How well do first-principles methods describe LiAlO2 (P41212)?

### Formation energy
| source | value | notes |
|---|---|---|
| expt. | -1190 kJ/mol, or -3.08 eV/atom | formation enthalpy, 298 K, Kubaschewski's thermochemical tables |
| expt. | -1188 kJ/mol, or -3.079 eV/atom | formation enthalpy, 298.15 K, isoperibol solution calorimetry |
| expt. | -1188.7 kJ/mol, or -3.0799 eV/atom | formation enthalpy, γ, 298.15 K, solution calorimetry |
| LDA | -3.015 eV/atom | calculated |
| RPBE | -2.582 eV/atom | calculated |
| vdW-DF-cx | -2.804 eV/atom | calculated |
| PBE | -2.722 eV/atom | calculated |
| r2SCANh | -2.98 eV/atom | calculated |
| revPBE | -2.59 eV/atom | calculated |
| SevenNet-l3i5+D3(BJ) (machine-learned potential) | -2.801 eV/atom | calculated |
| HSE06 | -2.837 eV/atom | calculated |
| PBE+D3 | -2.778 eV/atom | calculated |
| HSE06+D3 | -2.892 eV/atom | calculated |
| r2SCAN | -2.957 eV/atom | calculated |
| WC | -2.761 eV/atom | calculated |
| PBE0 | -2.851 eV/atom | calculated |
| PBEsol | -2.755 eV/atom | calculated |

### Volume
| source | value | notes |
|---|---|---|
| expt. | 10.43 Å³/atom | 345 K, diffraction |
| expt. | 10.52 Å³/atom | diffraction |
| BLYP | 10.9 Å³/atom | calculated |
| B3LYP | 10.56 Å³/atom | calculated |
| SevenNet-0+D3(BJ) (machine-learned potential) | 10.49 Å³/atom | calculated |
| SevenNet-l3i5+D3(BJ) (machine-learned potential) | 10.48 Å³/atom | calculated |
| revPBE | 11.03 Å³/atom | calculated |
| PBE0 | 10.4 Å³/atom | calculated |
| PET-MAD-S 1.6 (machine-learned potential) | 10.39 Å³/atom | calculated |
| r2SCAN | 10.39 Å³/atom | calculated |
| HSE06 | 10.41 Å³/atom | calculated |
| MS2 | 10.34 Å³/atom | calculated |
| vdW-DF2 | 10.93 Å³/atom | calculated |
| PET-OMat-S (machine-learned potential) | 10.73 Å³/atom | calculated |
| LDA | 10.04 Å³/atom | calculated |
| PBEsol | 10.48 Å³/atom | calculated |

### Density
| source | value | notes |
|---|---|---|
| expt. | 2.55 g/cm³ | γ |
| expt. | 2.61 g/cm³ | γ, theoretical (X-ray) density, from crystallographic data |
| expt. | 2.56 g/cm³ | γ-NaAlO2 type |
| HSE06 | 2.63 g/cm³ | calculated |
| PBEsol | 2.611 g/cm³ | calculated |
| r2SCAN+rVV10 | 2.65 g/cm³ | calculated |
| r2SCAN | 2.63 g/cm³ | calculated |
| PBE | 2.55 g/cm³ | calculated |